Computed values

Pd6AuCu [P4/mmm] / r2SCAN / elastic constant C44 72.09 GPa / Poisson's ratio (Hill average) 0.372 / longitudinal speed of sound in a polycrystal 4.411 km/s / transverse speed of sound in a polycrystal 1.988 km/s / elastic Debye temperature 271.7 K
MnCrF₅ [C2/c] / HSEsol / calculated band gap 3.61 eV
Mo₇Ni [Im3̄m] / PET-OMat-S (machine-learned potential) / longitudinal speed of sound in a polycrystal 6.011 km/s / transverse speed of sound in a polycrystal 3.061 km/s / elastic Debye temperature 412.1 K
C₁₈H₁₀Cl₂As₂O₄ [P2₁/c] / r2SCAN+rVV10 / density of states within about 0.4 eV of the Fermi level 0.070 states/eV per atom
CeAu₄ZnGa [P4₂/mmc] / OFR2 / net magnetic moment 0.12 μB per atom
Hf₂TiO₅ [Cmc2₁], at 8 GPa / PBEsol (remark: doubtful) / volume 12.2 Å³ per atom
BaSiO₃ (barium metasilicate) [R3̄m] / TM / hole mass (harmonic mean over directions) 1.865 m_e
BiCrCl₆ [C2], spins parallel / HISS / largest spin moment on one atom 2.798 μB
VSe (vanadium monoselenide) [P6₃/mmc], +2.4% uniaxial strain along [1-100], other dimensions held / r2SCAN (remark: not the ground state) / net magnetic moment 1.50 μB per atom
CsHgGaF6 [P312], +4.5% shear strain between [11-20] and [1-100] / r2SCAN (remark: doubtful) / hole mass (harmonic mean over directions) 9.214 m_e
2H-tungsten diselenide, +2.25% shear strain between [11-20] and [1-100] / HSE06 / calculated band gap 1.51 eV [experiment: unstrained WSe2 (P63/mmc): band gap = 1.2 eV (indirect)]
Ba₂PbS₃ [P3̄m1] / TASK / calculated band gap 3.26 eV
TiIr [Pm3̄m] / LDA / volume 14.4 Å³ per atom [experiment: TiIr (P4/mmm): volume = 15.21 Å³/atom (diffraction)]
CuAgSbO₃ [Pc] / BEEF-vdW / calculated band gap 1.23 eV
Sr₄Ru₂CoNiSi₄ [Fmm2] / r2SCAN+rVV10 / density of states within about 0.4 eV of the Fermi level 0.535 states/eV per atom
Hf₄TiAl₃ [Fmmm], +3% biaxial strain in the (001) plane / r2SCAN / density of states within about 0.2 eV of the Fermi level 0.957 states/eV per atom / mean in-plane stress, positive in tension 4.570 GPa
Fe₁₄CoIn [Cmmm] / PET-OMat-S (machine-learned potential) (remark: without LO-TO splitting) / highest zone-center phonon frequency 354 cm⁻¹
Mn₅Ga₂Ge [I4̄m2], +2% biaxial strain in the (001) plane / r2SCAN (remark: not the ground state) / volume 14.2 Å³ per atom
TiSeTe [P3m1] / rev-vdW-DF2 / formation energy -0.95 eV per atom
GaAsO₄ (gallium orthoarsenate) [P2₁/c] / r2SCAN / calculated smallest direct gap 1.802 eV
Cs2K2ZnBi2 [R-3m] / PBEsol / bulk modulus 11 GPa
WMo₅N₃ [P3m1], +3% biaxial strain in the (0001) plane / PET-MAD-S 1.6 (machine-learned potential) / energy relative to the unstrained cell 27.95 meV/atom / mean in-plane stress, positive in tension 12.38 GPa
monoclinic strontium aluminate, -1.5% biaxial strain in the (010) plane, other dimensions held / TM / onset of strong absorption (10 per μm) 5.754 eV / reflectance at 589 nm 7.470 % / refractive index at 589 nm 1.752 / extinction coefficient at 589 nm 0.000 / refractive index at 193 nm 2.150 / extinction coefficient at 193 nm 0.256 [experiment: unstrained SrAl2O4 (P21): refractive index = 1.663 (at 589 nm, greatest principal value)]
KAg₂MnO₃ [Pnma] / PBE+U / net magnetic moment 0.57 μB per atom
GaGeP [P3m1] / HSE06+BSE / median energy of the optical transitions 4.019 eV
SnGe₅ [P2₁/m], +1.5% biaxial strain in the (001) plane / r2SCAN / lattice constant a 7.261 Å / lattice constant b 4.183 Å / lattice constant c 10.02 Å / density 5.260 g/cm³ / mean distance to the nearest neighbour 2.503 Å / shortest distance from Sn to its first shell of neighbours 2.619 Å
alpha-tetrathiafulvalene (C6H4S4) [P21/c] / rVV10 / calculated smallest direct gap 1.220 eV
SiBi₄Te₇ [P3̄m1], -0.75% biaxial strain in the (0001) plane / r2SCAN+rVV10 / energy relative to the unstrained cell 0.865 meV/atom / mean in-plane stress, positive in tension -0.554 GPa
BaFePtP₂ [F222] / rev-vdW-DF2 / net magnetic moment 0.00 μB per atom
In₃Al₃P₄As₂ [P3m1] / AM05 / calculated band gap 1.00 eV
MgLa2CrO6 [R-3], +1.6% biaxial strain in the (0001) plane / HSE12s / net magnetic moment 0.20 μB per atom
W3VS2Se4Te2 [P3m1] / r2SCAN+D3(BJ) / density 8.197 g/cm³ / mean distance to the nearest neighbour 2.539 Å / lattice constant a 3.321 Å / lattice constant c 26.26 Å / mean distance from the V site to its 6 nearest neighbours 2.486 Å